{"compound": "NaO", "space_group": "P-6m2", "method": "MACE-MPA-0+D3(BJ) (machine-learned potential)", "compression modulus [GPa]": 52}
{"compound": "MoN", "space_group": "P63/mmc, no. 194", "system": "neutral Mo vacancy (V_Mo) (site 1 of 2), 32 atoms per supercell", "method": "DFT-PBEsol", "N(E) within ~0.4 eV of EF [states/eV per atom]": 0.385}
{"compound": "InGaAs2", "space_group": "Pmm2", "system": "S substituting for As (next to 3 Ga and 1 In), 1 in 12", "method": "optB88-vdW", "remark": "doubtful: it includes the strain energy of another functional's geometry", "energy of substitution [eV]": -0.36}
{"compound": "Pt5Pd4", "space_group": "Immm, no. 71", "system": "(001) surface plane, 11.7 Å thin film", "method": "DFT-r2SCAN", "surface energy per unit area [J m-2]": 1.95}
{"compound": "rhombohedral Ba2BiTaO6", "system": "Zr substituting for Bi (Zr_Bi), substituted fraction x = 1/4", "method": "DFT-r2SCAN", "energy of substitution [eV]": -5.17}
{"compound": "WMoS2Te2", "space_group": "Pm, no. 6", "method": "DFT (LDA)", "computed band gap [eV]": 0.48}
{"compound": "Co2NiCu", "space_group": "I-4m2, no. 119", "method": "DFT-HSE06", "remark": "doubtful: it includes the strain energy of another functional's geometry", "E_form [eV per atom]": -0.01}
{"compound": "InGa2P3", "space_group": "C2/m, no. 12", "method": "DFT-HSE06", "computed band gap [eV]": 1.23}
{"compound": "Pt5Cu7", "space_group": "P3m1, no. 156", "system": "Ga substituting for Pt (Ga_Pt) (site 2 of 5), 6.67% Ga-doped", "method": "r2SCAN+SOC", "N(E) within ~0.4 eV of EF [states/eV per atom]": 0.456}
{"compound": "Fe3Al2Si", "space_group": "P63/mmc", "method": "DFT-r2SCAN", "net magnetization [μB per atom]": 0.89}
{"compound": "β-Cu3V2O8", "system": "Mn substituting for Cu (Mn_Cu) (site 1 of 2), substituted fraction x = 1/6", "method": "r2SCAN+rVV10", "remark": "not the ground state", "computed widest DOS gap near the Fermi level EF [eV]": 0.696, "computed occupied-unoccupied gap [eV]": 0.000, "expt.": "undoped Cu3V2O8 (P-1): band gap 2.18 eV (powder, diffuse reflectance)"}
{"compound": "Ca2Ge3O8", "space_group": "C2/m, no. 12", "system": "(110) surface plane, 5.1 Å thin film", "method": "DFT-HSE06", "computed minimum direct band gap [eV]": 4.918}
{"compound": "MgYGaS4", "space_group": "Imma, no. 74", "system": "neutral S vacancy (V_S) (next to 1 Ga, 1 Mg and 2 Y), 28 atoms per supercell", "method": "DFT-PBEsol", "energy at which optical absorption first reaches 10 per micrometre [eV]": 2.371, "589 nm reflectivity [%]": 25.05, "RI at 589 nm": 2.963, "optical extinction coefficient at a wavelength of 589 nm": 0.326, "RI at 193 nm": 2.318, "optical extinction coefficient at a wavelength of 193 nm": 1.830}
{"compound": "VW2Cr3", "space_group": "P4/mmm, no. 123", "method": "MACE-MPA-0 (machine-learned potential)", "remark": "without LO-TO splitting", "highest-frequency Γ mode without LO–TO splitting [cm⁻¹]": 334}
{"compound": "Ge7SiC4", "space_group": "P3m1, no. 156", "system": "neutral Si on the Ge site (Si_Ge) (site 5 of 7), 36 atoms per supercell", "method": "GFN1-xTB (tight binding)", "N(E) within ~0.4 eV of EF [states/eV per atom]": 0.185}
{"compound": "Co3Si", "space_group": "P63/mmc", "method": "r2SCAN+SOC", "N(E) within ~0.4 eV of EF [states/eV per atom]": 1.064}